We ran TM on Pd6PbSb [Cm] (remark: doubtful: it includes the strain energy of another functional's geometry) and found that its formation energy is -0.39 eV/atom.

When CH4N2O [P-421m] (P = 3 GPa) is calculated with r2SCAN+D3(BJ), the hole mass (harmonic mean over directions) is 4.347 m_e.

When Ti2PdAuGa4 [Amm2] is calculated with r2SCAN, the density is 8.735 g/cm³, the mean distance to the nearest neighbour is 2.555 Å, the lattice constant a is 6.407 Å, the lattice constant b is 3.944 Å, the lattice constant c is 10.20 Å and the mean distance from the Ti site to its 17 nearest neighbours is 3.121 Å.

When Zn6IrPt [P4/mmm] is calculated with PBEsol, the calculated band gap is 0.00 eV.

When anti-NiAs-type NbN (ε = +3% along [11-20], all other strain components zero) is calculated with r2SCAN, the mean distance to the nearest neighbour is 2.214 Å, the shortest distance from Nb to its first shell of neighbours is 2.214 Å and the longest distance from Nb to its first shell of neighbours is 2.239 Å.

When Hf3Fe [Pm-3n] is calculated with HSE06 (remark: not the ground state), the density of states within about 0.2 eV of the Fermi level is 0.732 states/eV per atom, the spin polarisation near the Fermi level is -4.16 % and the largest spin moment on one atom is 3.228 μB.

When W2Ir3Co3 [P-6m2] ((11-20)-plane biaxial strain: +1.5%) is calculated with mBEEF, the calculated band gap is 0.00 eV.

We ran rVV10 on C6H9N3S2 [P21] ((001)-plane biaxial strain: +3%) and found that its mean electron effective mass is 2.12 m_e.

We ran PBEsol on Cs2UO2Cl4 [C2/m] and found that its volume is 28.6 Å³/atom. Experimentally, it has a volume of 29.24 Å³/atom (diffraction).

When hexagonal perovskite BaNiO3 is calculated with PBEsol+DMFT, the largest lasting moment of a d shell in the paramagnet is 0.007 μB and the largest instantaneous moment of a d shell is 1.178 μB.

We ran r2SCAN on La2RhPdB2N2 [C222] and found that its formation energy is -1.19 eV/atom.

We ran HSE06 on Mn4FeRu3Ni4Al4 [P-43m] (remark: doubtful) and found that its formation energy is -0.46 eV/atom.

We ran HSE06 on ordered Si0.5Ge0.375Sn0.125 [Cmm2] and found that its calculated smallest direct gap is 0.628 eV and its median energy of the optical transitions is 4.091 eV.

When LiYI4 [P2/m] is calculated with HSE06+D3, the calculated band gap is 3.20 eV.

We ran r2SCAN-L on Mg3HgAg2 [P4/mmm] and found that its reflectance at 589 nm is 86.27 %, its refractive index at 589 nm is 0.971, its refractive index at 193 nm is 0.508 and its extinction coefficient at 193 nm is 1.316.

We ran WC on Pd6CdSb [P4/mmm] and found that its density of states within about 0.2 eV of the Fermi level is 0.660 states/eV per atom.